DFT results

Formula & Symmetry & measured & Functional & Remark & Result \\
\hline
La$_{2}$Rh$_{4}$GeAs$_{3}$ & P$\bar{4}$m2 & - & DFT-r2SCAN & - & 4s orbital population per Ge atom (occupied states) 1.4; band center ε_4s − E$_{F}$ of occupied Ge states -9.12 eV; 4p orbital population per Ge atom (occupied states) 2.6; band center ε_4p − E$_{F}$ of occupied Ge states -3.46 eV; 4s orbital population per As atom (occupied states) 1.5; band center ε_4s − E$_{F}$ of occupied As states -11.94 eV \\
Ba$_{2}$YV$_{3}$O$_{11}$ & P2$_{1}$/c & - & DFT-r2SCAN & - & volume 15 Å³ per atom \\
CuGe$_{13}$Si$_{17}$P & Pm & - & DFT-r2SCAN & - & mean Bader charge on copper atoms -0.15 e; mean Bader charge on germanium atoms -0.18 e; mean Bader charge on silicon atoms 0.20 e; mean Bader charge on phosphorus atoms -0.92 e \\
CaScSn$_{2}$ & Amm2 & - & DFT-r2SCAN & - & elastic tensor component C$_{44}$ 22.0 GPa; elastic tensor component C$_{55}$ 15.8 GPa; elastic tensor component C$_{66}$ 54.8 GPa \\
Sn$_{4}$BiSb & Pmmm & - & r2SCAN+rVV10 & - & elastic tensor component C$_{44}$ 13.7 GPa; elastic tensor component C$_{55}$ 17.2 GPa; elastic tensor component C$_{66}$ 18.3 GPa \\
Ti$_{5}$Mn$_{4}$Pt & P4/mmm & - & DFT-r2SCAN & - & 3d orbital population per Ti atom (occupied states) 2.9; band center ε_3d − E$_{F}$ of occupied Ti states -1.91 eV; 3d orbital population per Mn atom (occupied states) 6.0; band center ε_3d − E$_{F}$ of occupied Mn states -1.72 eV; 5d orbital population per Pt atom (occupied states) 8.9; band center ε_5d − E$_{F}$ of occupied Pt states -4.46 eV \\
C$_{11}$H$_{13}$CuNO$_{6}$ & P2$_{1}$ & - & r2SCAN+rVV10 & - & 2p orbital population per N atom (occupied states) 3.7; VBM-referenced center of mass of the occupied N 2p partial DOS -5.56 eV; 1s orbital population per H atom (occupied states) 0.6; VBM-referenced center of mass of the occupied H 1s partial DOS -6.11 eV; 3d orbital population per Cu atom (occupied states) 9.3; VBM-referenced center of mass of the occupied Cu 3d partial DOS -1.91 eV \\
lithium vanadyl phosphate & P$\bar{1}$ & - & r2SCAN+U & - & enthalpy of formation -2.6 eV atom⁻¹ \\
Tl$_{3}$DyAs$_{2}$O$_{6}$ & P$\bar{3}$m1 & - & DFT-r2SCAN & 4f levels left out & E above hull 16 meV atom⁻¹; ρ$_{calc}$ 7.67 g cm⁻³; spin-orbit-corrected formation energy per atom -1.670 eV atom⁻¹ \\
ScNiCuAl & F-43m & - & DFT-r2SCAN & - & bare conduction-electron plasma energy E$_{p}$ 4.98 eV; lowest plasmon excitation energy 15.05 eV; plasmonic quality factor −ε$_{1}$/ε$_{2}$ at 633 nm 0.33; solar absorptance of an opaque sample 40 %; visible light transmittance of a 10 nm film 39 %; mean imaginary dielectric constant ε₂ due to interband transitions at wavelengths of 800 to 2500 nm 35 \\
Sr2Ca3 & Ibam & - & DFT-r2SCAN & - & electronic density of states at the Fermi level N(E$_{F}$) 0.72 per eV per atom \\
ordered Cs$_{0.2}$Rb$_{0.8}$H & Immm & - & r2SCAN+rVV10 & - & nearest-neighbour Rb–H distance 2.94 Å; nearest-neighbour Cs–H distance 3.02 Å \\
Ti$_{3}$RhPd$_{2}$ & Pmmm & - & DFT-r2SCAN & - & mean Bader charge on titanium atoms 1.31 e; mean Bader charge on rhodium atoms -1.40 e; mean Bader charge on palladium atoms -1.27 e \\
Ca$_{5}$Pd$_{2}$Sn & I4/mcm & - & DFT-r2SCAN & - & DOS(E$_{F}$) (with SOC) 0.56 per eV per atom \\
manganese(II) pyrophosphate & P2$_{1}$/c & - & r2SCAN+U & - & elastic tensor component C$_{46}$ -14.8 GPa \\
ZrCo2Zn & Fm-3m & - & DFT-r2SCAN & - & maximum spin moment within an atomic sphere 1.30 μ_B \\
Hg2AsBr & Pmma & - & r2SCAN+rVV10 & - & electron effective mass m* (in-plane) 0.084 m_0; electron effective mass m$_{n}$* (density of states) 0.15 m_0; 300 K effective density of conduction-band states N$_{C}$ 1.4e+18 per cm³; ΔE to next CB 0.89 eV; valence-band hole effective mass 0.47 m_0; in-plane hole mass 0.33 m_0 \\
SnO & Pca21 & SnO (P4/nmm): density 6.3 g/cm³, bulk modulus 35 GPa (powder, energy-dispersive X-ray diffraction under pressure) & r2SCAN+rVV10 & - & modulus of elasticity in shear 17.4 GPa; modulus of elasticity in tension 40.3 GPa; Poisson's ratio 0.16; ρ$_{calc}$ 5.88 g cm⁻³; bulk modulus B 19.4 GPa; universal anisotropy index (5G_V/G$_{R}$ + K$_{V}$/K$_{R}$ − 6) 1.2 \\
Tl$_{4}$InSbCl$_{12}$ & P4/mmm & - & r2SCAN+rVV10 & - & E above hull 0.0 meV atom⁻¹; atomisation energy per atom 2.94 eV atom⁻¹; ρ$_{calc}$ 5.06 g cm⁻³; spin-orbit-corrected formation energy per atom -1.195 eV atom⁻¹ \\
HoFe4Al8 & I4/mmm & - & DFT-r2SCAN & - & electronic density of states at the Fermi level N(E$_{F}$) 0.47 per eV per atom \\
V6O7F5 & P1 & - & r2SCAN+U & - & m$_{h}$* at 4° from [1$\bar{1}$0] 1.7 m_0; m$_{h}$* at 13° from [110] 6.9 m_0; hole effective mass at 3° from the c* axis 21 m_0 \\
Rb2ZnSnTe4 & I-42m & - & r2SCAN+rVV10 & - & energy offset between the first and second valence bands 0.00 eV \\
Fe$_{6}$Co & I4/mmm & - & DFT-r2SCAN & - & spontaneous magnetization 2.54 T; spin polarization of the density of states at the Fermi level -57 % \\
CaRhF$_{6}$ & C2/m & - & DFT-r2SCAN & - & ⟨μ$_{spin}$(Rh)⟩ including induced moments 1 μ_B \\